DFT results

r2SCAN+rVV10 run on rhombohedral LiAlZr6I12 [R-3] finished: volume = 32.2 Å³ per atom
DFT-PBEsol run on TiO [P-62m] finished: volume = 10.1 Å³ per atom; vs experiment: TiO (Fm-3m): volume = 9.11 Å³/atom (diffraction)
DFT-r2SCAN run on BaTi10Tc8Ge2 [P4/nmm] finished: volume = 17.6 Å³ per atom
DFT-r2SCAN run on rhombohedral La3Pt4 [R-3], spin polarization neglected finished: volume = 23.3 Å³ per atom
r2SCAN+rVV10 run on tetragonal Hf2Te [P4/nmm] finished: volume = 24.4 Å³ per atom
DFT-r2SCAN run on orthorhombic SrLa2O4 [Pnma] finished: volume = 16.7 Å³ per atom
r2SCAN+U run on cubic Sc3TiO6 [Ia-3] finished: volume = 11.7 Å³ per atom
DFT-r2SCAN run on hexagonal strontium hexagallate [P63mc] finished: volume = 10.4 Å³ per atom
r2SCAN+rVV10 run on monoclinic K5As4 [P21] finished: volume = 34.6 Å³ per atom
DFT-PBEsol run on monoclinic PdPt4Au [C2/m] finished: volume = 15.3 Å³ per atom
HSEsol run on rhombohedral TlSbO3 [R3m] finished: volume = 14.4 Å³ per atom; vs experiment: TlSbO3 (P6322): volume = 17.40 Å³/atom (diffraction)
DFT-r2SCAN run on monoclinic Sc2WO6 [C2/c] finished: volume = 10.8 Å³ per atom
r2SCAN+rVV10 run on trigonal Mn2AlN3 [P3m1] finished: volume = 10.6 Å³ per atom
DFT-r2SCAN run on Ni3Sn-type lanthanum trialuminide [P63/mmc] finished: volume = 22.4 Å³ per atom
DFT-r2SCAN run on tetragonal CoGe2Si2 [P4bm] finished: volume = 14.8 Å³ per atom
HSE06+D3 run on ScAlTe3 [Cmc21] finished: volume = 29.4 Å³ per atom